DFT results

gamma'-MoC was studied in optB86b-vdW, where its V/N equals 10 Å^3/atom.

As measured, Ba2GaSe4 (P21/c) has a = 13.239, b = 6.431, c = 20.643 Å (single crystal, single-crystal X-ray diffraction, on the paper's own axes). monoclinic Ba2GaSe4 (P21/c) was studied in r2SCAN+D4, where its a-axis lattice constant equals 13.254 Å, its lattice parameter b equals 6.454 Å, its unit cell dimension c equals 20.716 Å and its beta equals 104.36 deg.

Within DFT (PBE), hexagonal BaMnO3 (P63mc) is found to have a formation energy per atom of -2.3 eV/atom.

Experiment gives BaV2O5(SeO3) (Pnma) a band gap of 2.13 eV (powder, UV-vis diffuse reflectance). orthorhombic BaV2O5(SeO3) (Pnma) was studied in HSE06 hybrid DFT, where its computed minimum direct band gap equals 3.36 eV.